formula & symmetry & case & theory & remark & result & observed \\
\hline
Cd$_2$Sn$_2$Sr & P2$_1$/m & at the lattice parameters of SrZn$_2$Sn$_2$ & DFT (r2SCAN) & - & average nearest-neighbor distance 2.820 Å; average distance from the Cd site to its first coordination shell 2.812 Å & - \\
Al$_3$Cu$_3$MoNb & Pmm2 & uniaxially strained by +2.4% along [001], zero transverse strain & DFT (r2SCAN) & - & D(E) averaged from about 0.2 eV below to about 0.2 eV above E$_F$ 0.548 states/eV per atom; strain energy E$_s$ 4.110 meV/atom; uniaxial stress (+ tensile, − compressive) 3.958 GPa & - \\
AgS & C2/c & - & r²SCAN+rVV10 & - & calculated band-gap energy 0.00 eV & - \\
Ge$_2$Mg$_3$O$_{12}$Si$_2$Zn & P1 & - & DFT (r2SCAN) & - & a 5.077 Å; cell length b 6.517 Å; lattice parameter c 6.538 Å; mass density 4.181 g/cc; average nearest-neighbor distance 1.747 Å & - \\
BaGa$_6$Pd & P4/mmm & - & DFT (r2SCAN) & - & heat of formation -0.50 eV per atom & - \\
C$_{12}$H$_{10}$CuN$_{12}$ & P$\bar{1}$ & under biaxial strain of +1.5% in the (001) plane & PET-OMat-S+D3(BJ) (machine-learned potential) & - & strain energy E$_s$ 0.238 meV/atom; average in-plane normal stress (+ tensile, − compressive) 0.290 GPa & - \\
Mg$_4$SeTe$_4$Zn & Cm & under biaxial strain of +1.5% in the (001) plane & hybrid DFT (HSE06) & - & calculated band-gap energy 2.83 eV & - \\
LuAl2GaN4 & Cmmm & - & DFT (r2SCAN) & - & direction-averaged hole mass m$_h$ (harmonic mean) 0.600 mₑ & - \\
O$_6$PtSr$_2$V & Fm$\bar{3}$m & - & PET-OMAD-S (machine-learned potential) & without LO-TO splitting & maximum zone-center phonon frequency (no LO-TO splitting) 691 cm^-1 & - \\
Pb3ZrHf2O9 & Cm & - & DFT (r2SCAN) & - & average distance from the Hf site to its first coordination shell 2.078 Å & - \\
CuInNi$_8$Sn$_2$ & P3m1 & - & hybrid DFT (HSE06) & - & D(E) averaged from about 0.4 eV below to about 0.4 eV above E$_F$ 0.447 states/eV per atom & - \\
Pb2Se3 & R-3m & - & DFT (r2SCAN) & doubtful: it includes the strain energy of another functional's geometry & heat of formation -0.35 eV per atom & - \\
delafossite copper aluminum oxide & R$\bar{3}$m & under uniaxial strain of +2% in the [0001] direction & mTASK & doubtful & direction-averaged hole mass m$_h$ (harmonic mean) 1.593 mₑ & unstrained CuAlO2 (delafossite 3R, R-3m): hole mass = 0.6 m_e (single crystal, in the basal plane, 300 K, ARPES) \\
antiperovskite Ca3SnO & Pm-3m & at 0.5 GPa & DFT (LDA) & - & mean atomic volume 20.6 Å3/atom & Ca3SnO (Pm-3m) at ambient pressure: volume = 22.59 Å³/atom (diffraction) \\
CrPt6Au & P4/mmm & spins alternating (001) planes & DFT (r2SCAN) & doubtful & total energy with respect to the ferromagnetically initialized calculation -68.35 meV per Cr atom & - \\
Cs3K3P2 & R-3m & - & DFT (r2SCAN) & - & calculated band-gap energy 0.00 eV & - \\